DFT results

Task: estimate the PBEsol result for a (001) film of CoSi (about 9 Å thick, with Ni for the outermost Co).
Answer: WF 4.75 eV

Q: What does PBE+D3(BJ) give for I substituting for S (site 1 of 3) in Zr2S3Se in P3m1 (1 in 12)?
A: The a-axis lattice constant is 3.657 angstrom, the lattice parameter c is 11.92 angstrom, the avg. dopant–NN distance (3 neighbors) is 2.945 angstrom and the ΔV/V (per-atom volumes) is 3.151 %.

Q: What does LDA give for a neutral N vacancy defect (VN) (site 3 of 3) in Al$_{5}$GaN$_{6}$ in P31m, trigonal (periodic cell with 36 atoms)?
A: The calculated width of the largest electronic gap close to E$_{F}$ is 2.704 eV and the calculated electronic gap between occupied and empty levels is 0.000 eV.

Q: What does PBE+D3(BJ) give for Cl at the Br position (ClBr) (site 2 of 2) in SbBr$_{3}$ in C2/m, monoclinic (1 of 24 replaced)?
A: The energy of substitution is -0.12 eV.

Q: What does PBEsol give for the (101) facet of collapsed tetragonal CaFe$_{2}$As$_{2}$ (3.7 Å slab) (remark: doubtful)?
A: The valence band maximum below the vacuum level is 4.79 eV.

Q: What does HSE03 give for a freestanding sheet of ordered HfSe$_{0.5}$S$_{1.5}$ (remark: doubtful: it includes the strain energy of another functional's geometry)?
A: The mixing energy relative to isostructural HfS$_{2}$ and HfSe$_{2}$ sheets is 1.138 meV/atom.

Task: estimate the MACE-MPA-0 (machine-learned potential) result for a neutral As vacancy in Al3AsSb2 in P-4m2 (24-atom cell, from the pure elements).
Answer: E$_{f}$ 3.02 eV

Q: What does LDA give for YInSc$_{2}$N$_{4}$ in Pmm2, orthorhombic?
A: The calculated density is 6.021 g cm⁻³, the average nearest-neighbor distance is 2.241 angstrom, the a-axis lattice constant is 3.245 angstrom, the lattice parameter b is 4.589 angstrom, the lattice parameter c is 6.475 angstrom and the mean Y–neighbor distance (6 nearest neighbors) is 2.338 angstrom.

Q: What does PBEsol give for O at the C position (OC) in Ti$_{4}$CN$_{3}$ in R$\bar{3}$m, rhombohedral (1 of 4 replaced)?
A: The D(E) averaged from about 0.4 eV below to about 0.4 eV above E$_{F}$ is 0.381 states/eV per atom.

Task: estimate the PBE+D3(BJ) result for a freestanding sheet of BiSbSe$_{3}$ in R3m, rhombohedral (2L).
Answer: calculated minimum direct energy gap 0.415 eV

Q: What does LDA give for neutral interstitial H (H$_{\mathrm{i}}$) in MnB$_{2}$ in P6/mmm, hexagonal (periodic cell with 24 atoms)?
A: The D(E) averaged from about 0.4 eV below to about 0.4 eV above E$_{F}$ is 0.359 states/eV per atom, the spin polarisation in the vicinity of the Fermi level is 5.36 %, the total spin magnetic moment of the cell is 0.131 μ_B and the largest local spin magnetic moment μ$_{spin}$ is 2.000 μ_B.

Q: What does WC give for Al at the Si position (AlSi) in willemite-II Si$_{3}$N$_{4}$ in I$\bar{4}$3d, cubic (dopant: Al, 8.33%)?
A: The calculated width of the largest electronic gap close to E$_{F}$ is 3.744 eV and the calculated electronic gap between occupied and empty levels is 0.000 eV.
Measurements on undoped Si3N4 (γ, spinel, Fd-3m) find a band gap of 5.05 eV (direct).

Task: estimate the PBEsol result for the (110) surface of Li4NH in I41/a (8.5 Å film).
Answer: valence band maximum below the vacuum level 3.52 eV

Q: What does MACE-MPA-0 (machine-learned potential) give for the (100) facet of Li$_{3}$AlGa$_{2}$O$_{6}$ in C2/m, monoclinic (8.4 Å slab)?
A: The E$_{surf}$ is 1.73 J/m^2.

Task: estimate the PBE result for PbGeSi$_{6}$C$_{6}$Sn$_{2}$ in Pm, monoclinic.
Answer: E$_{f}$ 0.38 eV per atom

Q: What does PBE give for the (010) facet of ordered Sn$_{0.5}$Si$_{0.5}$O$_{2}$ in Cmmm, orthorhombic (13.0 Å slab)?
A: The E$_{surf}$ is 1.05 J/m^2.

Task: estimate the PW91 result for Cd substituting for In (3-fold site) in In2NAs in R3m (under -2% of biaxial strain in the (0001) plane (on the ordered crystal's own axes), 7.14% Cd).
Answer: D(E) averaged from about 0.4 eV below to about 0.4 eV above E$_{F}$ 0.187 states/eV per atom

Task: estimate the PBE result for wurtzite GaP in P63mc.
Answer: cell volume per atom 20.9 Å³ per atom
Experimentally, GaP (F-43m) has a volume of 20.24 Å³/atom (diffraction).

Task: estimate the PBE result for Cu at the Mn position (CuMn) (site 2 of 2) in ZnMnS$_{2}$ in P3m1, trigonal (dopant: Cu, 12.5%).
Answer: calculated electronic gap between occupied and empty levels 0.000 eV and calculated width of the largest electronic gap close to E$_{F}$ 0.260 eV

Task: estimate the r2SCAN result for the (110) surface of Na2PtH6 in Fm-3m (7.7 Å film).
Answer: E$_{surf}$ 0.32 J/m^2

Q: What does AM05 give for a neutral Cu vacancy in Cu2GaAlO4 in C2/m (under +2.4% of biaxial strain in the (10-10) plane, 32-atom cell, from the pure elements) (remark: doubtful: it includes the strain energy of another functional's geometry)?
A: The E$_{f}$ is 1.14 eV.

Task: estimate the GFN1-xTB (tight binding) result for P at the Se position (PSe) (site 1 of 4) in WSSe in P3m1, trigonal (1 of 12 replaced).
Answer: calculated width of the largest electronic gap close to E$_{F}$ 0.982 eV and calculated electronic gap between occupied and empty levels 0.000 eV
As measured, WSSe (P3m1) has an optical gap of 1.9 eV (film, 1 layer, 0 K, photoluminescence).

Q: What does PBE+D3(BJ) give for the (100) facet of NaAlSi in P4/nmm, tetragonal (8.2 Å slab) (remark: doubtful: it includes the strain energy of another functional's geometry)?
A: The E$_{surf}$ is 0.89 J/m^2.

Task: estimate the SevenNet-l3i5+D3(BJ) (machine-learned potential) result for a neutral Se vacancy in a sheet of InGaSSe (36-atom cell, from the pure elements).
Answer: E$_{f}$ 2.34 eV

Q: What does PBE+D3 give for the (010) facet of BaPSe$_{3}$ in P2$_{1}$/c, monoclinic (12.2 Å slab) (remark: doubtful: it includes the strain energy of another functional's geometry)?
A: The E$_{surf}$ is 0.54 J/m^2.

Q: What does LDA give for Zr2CN in R-3m?
A: The D(E) averaged from about 0.2 eV below to about 0.2 eV above E$_{F}$ is 0.261 states/eV per atom and the Fermi velocity averaged over the Fermi surface is 7.962 10⁵ m/s.

Task: estimate the PBE+D3(BJ) result for TiW$_{2}$MoSe$_{4}$Te$_{3}$S in Pm, monoclinic.
Answer: E$_{f}$ -0.53 eV per atom

Task: estimate the r2SCAN result for In at the Al position (InAl) in Ti$_{2}$AlN MAX phase (1 of 8 replaced).
Answer: D(E) averaged from about 0.4 eV below to about 0.4 eV above E$_{F}$ 0.432 states/eV per atom

Task: estimate the LDA result for testibiopalladite (PdSbTe).
Answer: D(E) averaged from about 0.4 eV below to about 0.4 eV above E$_{F}$ 0.447 states/eV per atom

Q: What does EAM (force field) give for Pt$_{3}$Pd$_{2}$ in C2/m, monoclinic (remark: without LO-TO splitting)?
A: The highest-frequency Γ mode without LO–TO splitting is 193 cm-1.

Q: What does PBEsol give for N substituting for O (next to 1 Hf and 1 Ti) in HfGeTi2O8 in P3 (4.17% N)?
A: The total spin magnetic moment of the cell is 1 μ_B and the largest local spin magnetic moment μ$_{spin}$ is 0.548 μ_B.

Q: What does rev-vdW-DF2 give for CdCl2-type NiCl$_{2}$ in R$\bar{3}$m, rhombohedral ((0001) biaxial strain, ε$_{∥}$ = -2%)?
A: The calculated width of the largest electronic gap close to E$_{F}$ is 0.762 eV and the calculated electronic gap between occupied and empty levels is 0.762 eV.
Experimentally, unstrained NiCl2 (R-3m) has a band gap of 4.7 eV (single crystal, 100 K, photoconductivity).